First-principles data

We ran DFT-r2SCAN on KTh2Se6 in Immm and found that its average volume per atom is 29.1 A^3/atom.
We ran r2SCANh on KCaP in F-43m and found that its average volume per atom is 30.8 A^3/atom.
When InGa3 in Cm is calculated with DFT-r2SCAN, the average volume per atom is 21.6 A^3/atom.
When K2CuMoF6 in Fm-3m is calculated with DFT-r2SCAN, the average volume per atom is 14.9 A^3/atom.
When NpZn2 in P6/mmm is calculated with DFT-PBE, the average volume per atom is 18.4 A^3/atom.
When CaPt3Ge2 in Imma is calculated with DFT-r2SCAN, the average volume per atom is 18.1 A^3/atom.
We ran DFT-HSE06 on NaAu3O2 in Ibam and found that its average volume per atom is 16.4 A^3/atom.
When orthorhombic yttrium nickelate perovskite is calculated with DFT-r2SCAN, the average volume per atom is 10.5 A^3/atom.
When K4RuO4 in I4/m is calculated with DFT-r2SCAN, the average volume per atom is 18.1 A^3/atom.
We ran DFT-r2SCAN on Mn2CoAl in F-43m and found that its average volume per atom is 12.4 A^3/atom.
We ran DFT-PBE on LaMgIrSi2 in P4/nmm and found that its average volume per atom is 20.0 A^3/atom.
We ran r2SCAN+U+rVV10 on V3SBr7 in P3m1 and found that its average volume per atom is 25.5 A^3/atom.
As measured, K3NaFeCl6 (R-3c) has a volume of 25.66 Å³/atom (84 K, diffraction). We ran r2SCAN+U+rVV10 on K3NaFeCl6 in C2 and found that its average volume per atom is 34.2 A^3/atom.
We ran DFT-PBEsol on RbGeF3 in R3c and found that its average volume per atom is 19.8 A^3/atom.
When CsH2P3O9 in P1 is calculated with DFT-r2SCAN, the average volume per atom is 17.1 A^3/atom.
When Y2Ta3Si4 in P2_1/c is calculated with DFT-PBE, the average volume per atom is 17.9 A^3/atom.
We ran r2SCAN+rVV10 on Cs2MgMn2Te4 in P4_2/nnm and found that its average volume per atom is 35.3 A^3/atom.
We ran DFT-HSE06 on KLiF2 in C2/c and found that its average volume per atom is 15.2 A^3/atom.
Experiment gives BaSm2Te4 (Pnma) a volume of 36.07 Å³/atom (diffraction). When BaSm2Te4 in Pnma is calculated with r2SCAN+rVV10, the average volume per atom is 36.5 A^3/atom.
When PuFe2Si2 in C2/m is calculated with DFT-r2SCAN, the average volume per atom is 15.8 A^3/atom.
When ZrMnPt2 in Fm-3m is calculated with DFT-r2SCAN, the average volume per atom is 17.0 A^3/atom.
We ran DFT-r2SCAN on SrSn2P2 in P6_3/mmc and found that its average volume per atom is 31.6 A^3/atom.
When Cs2SiH6 in Fm-3m is calculated with DFT-r2SCAN, the average volume per atom is 17.2 A^3/atom.
When ThIrSi3 in I4mm is calculated with DFT-r2SCAN, the average volume per atom is 17.7 A^3/atom.